First-principles data

Mg2SSe (P3m1)
functional: PBE+D3
average ε∞: 4.371

TiNiSi (F-43m), +1.6% uniaxial strain along [111], other dimensions held
functional: PBE
remark: doubtful
average ε∞: 21.88
long-wavelength refractive index n∞ averaged over polarisation directions: 4.678

trigonal Mg3As2, under biaxial strain of -1% in the (10-10) plane
functional: PBEsol
remark: doubtful
average ε∞: 11.16
long-wavelength refractive index n∞ averaged over polarisation directions: 3.341

Al2GaIn2P5 (R3m), +2.4% strain applied along the [1-100] axis
functional: PBEsol
remark: doubtful
average ε∞: 9.957
long-wavelength refractive index n∞ averaged over polarisation directions: 3.156

AlInN2 (P3m1)
functional: PBEsol
remark: doubtful
average ε∞: 6.379
long-wavelength refractive index n∞ averaged over polarisation directions: 2.526

Mg2Cd4SeS5 (P3m1)
functional: PBEsol
remark: doubtful
average ε∞: 5.785
long-wavelength refractive index n∞ averaged over polarisation directions: 2.405

Zn2Mg3O5 (R-3m)
functional: AM05
average ε∞: 3.873

AlB3P4 (P-43m), +1.5% strain applied along the [111] axis
functional: PBEsol
remark: doubtful
average ε∞: 10.11

B3 MgTe
functional: PBEsol
average ε∞: 5.583
long-wavelength refractive index n∞ averaged over polarisation directions: 2.363
linear birefringence (e-ray index minus o-ray index): 0.000

marcasite-type OsP2, +1% strain applied along the [100] axis
functional: r²SCAN
remark: doubtful
average ε∞: 16.17
long-wavelength refractive index n∞ averaged over polarisation directions: 4.021

InScY2N4 (P2/m), under biaxial strain of -1.5% in the (010) plane, other dimensions fixed
functional: PBEsol
remark: doubtful
average ε∞: 10.38
long-wavelength refractive index n∞ averaged over polarisation directions: 3.221

Li3N (P6/mmm), +3% biaxial strain in the (10-10) plane, other dimensions held
functional: PBEsol
remark: doubtful
average ε∞: 6.057

Rb2BaMgP2O8 (P-3m1)
functional: PBEsol
average ε∞: 3.003
long-wavelength refractive index n∞ averaged over polarisation directions: 1.733
linear birefringence (e-ray index minus o-ray index): -0.001
lowest zone-centre optic mode frequency (negative when imaginary): 13.49 cm-1

Mg2ZrTiO6 (P4mm)
functional: PBEsol
average ε∞: 4.013
long-wavelength refractive index n∞ averaged over polarisation directions: 2.003
linear birefringence (e-ray index minus o-ray index): -0.030

Ga2CS (R3m)
functional: PBE
remark: doubtful
average ε∞: 8.207
long-wavelength refractive index n∞ averaged over polarisation directions: 2.865

Zn2SSe (R3m), under 3 GPa
functional: r²SCAN
average ε∞: 5.908

AlLaO3 (I4/mcm)
functional: PBE
average ε∞: 4.706
long-wavelength refractive index n∞ averaged over polarisation directions: 2.169
linear birefringence (e-ray index minus o-ray index): 0.032
observed: AlLaO3 (R-3c): refractive index = 2 (single crystal, at 611 nm); AlLaO3 (phase not stated): electronic permittivity = 4

AgNO3 (R3m), in the unit cell of KNO3
functional: PBE+D3(BJ)
average ε∞: 2.766
long-wavelength refractive index n∞ averaged over polarisation directions: 1.663
linear birefringence (e-ray index minus o-ray index): -0.324
observed: unstrained AgNO3 (Pbca): refractive index = 1.744 (293 K)

CsGeI3 (R3m), under biaxial strain of +1% in the (11-20) plane, other dimensions fixed
functional: PBEsol
remark: doubtful
average ε∞: 7.467
long-wavelength refractive index n∞ averaged over polarisation directions: 2.733

B1 NaF
functional: PBEsol
average ε∞: 1.893
long-wavelength refractive index n∞ averaged over polarisation directions: 1.376
linear birefringence (e-ray index minus o-ray index): 0.000
observed: electronic permittivity = 1.74 (NaCl structure, square of refractive index), refractive index = 1.32

Ca2NCl (R-3m), -2% strain applied along the [0001] axis
functional: r²SCAN
average ε∞: 4.348

β-Si3N4, starting from the P63 structure
functional: PBEsol
average ε∞: 4.329
observed: electronic permittivity = 4

Rb2ClBr (P4/mmm), under biaxial strain of -1.5% in the (001) plane
functional: PBEsol
average ε∞: 2.790
long-wavelength refractive index n∞ averaged over polarisation directions: 1.670
linear birefringence (e-ray index minus o-ray index): 0.000

HfC (P63mc)
functional: PBE
remark: doubtful
average ε∞: 14.27